At the DFT-HSE06 level, BaPb3O4 (I4mm) (on the lattice of SrPb3O4) shows an average distance from each atom to its closest neighbor of 2.319 Å and an average Ba-site bond length (4 nearest neighbors) of 2.528 Å.

At the DFT-PBEsol level, Ni6In2C (Fm-3m) shows a K_0 of 185 GPa.

According to SOGGA, Sr2PdPtBi2 (Pc) has a heat of formation of -0.7 eV/atom.

According to HISS, kotulskite (PdTe) (P63/mmc) (-1.5% uniaxial strain along [0001]) (remark: without LO-TO splitting) has a highest-frequency Γ mode without LO–TO splitting of 198 cm⁻¹.

According to AM05, O8ScSr2Y3 (Pmn21) (remark: doubtful: it includes the strain energy of another functional's geometry) has an excess enthalpy over a mechanical mixture of Pnma SrY2O4 and Pnma SrSc2O4 of 8.056 meV per atom.

At the DFT-PBEsol level, PbGe4 (R3m) (remark: without LO-TO splitting) shows a highest-frequency Γ mode without LO–TO splitting of 260 cm⁻¹.

At the DFT-r2SCAN level, calcite CCaO3 shows an a-axis lattice constant of 5.021 Å, a c-axis length of 16.96 Å, a ρ_calc of 2.693 g/cm^3, an average distance from each atom to its closest neighbor of 1.506 Å, a shortest C–neighbor distance in the first coordination shell of 1.291 Å and a maximum first-shell C–neighbour separation r_max of 1.291 Å. Experimentally, it has a = 4.987, c = 17.034 Å (298 K, diffraction) and a density of 2.71 g/cm³ (trigonal (marble)).

According to DFT-HSE06, ScTi (P-3m1) (superlattice with a 2 + 2 repeat) has a N(E) within ~0.4 eV of E_F of 0.712 states/eV per atom, a degree of spin polarisation around E_F of -25.28 % and a largest atomic spin magnetic moment of 0.384 μ_B.

At the rev-vdW-DF2 level, BBiGa3P3 (Amm2) (remark: doubtful) shows an average electron effective mass of 0.19 m₀.

According to r²SCAN-L, CoP2RuY (F222) has an atomic volume of 15 A^3/atom.

According to DFT-PBEsol, CdIn2SnO6 (R-3) (remark: doubtful) has a low-frequency dielectric constant of 13.

At the DFT-r2SCAN level, P4TaVW2 (P-6m2) shows a N(E) within ~0.2 eV of E_F of 0.461 states/eV per atom.

At the DFT-HSE06 level, GaInS2 (R-3m) shows a computed smallest direct gap of 1.555 eV.

At the MEAM (force field) level, B19 TiPt (Pmma) (+3.38% shear strain between [100] and [010]) (remark: without LO-TO splitting) shows a highest-frequency Γ mode without LO–TO splitting of 304 cm⁻¹.

At the PET-OMat-S (machine-learned potential) level, NaS2Sc (R3m) (remark: without LO-TO splitting) shows a highest-frequency Γ mode without LO–TO splitting of 343 cm⁻¹.

At the DFT-HSE06 level, Rh2SnY (I4/mmm) (shear strain of +4.5% between the [110] and [001] directions) shows a computed E_g of 0.0 eV.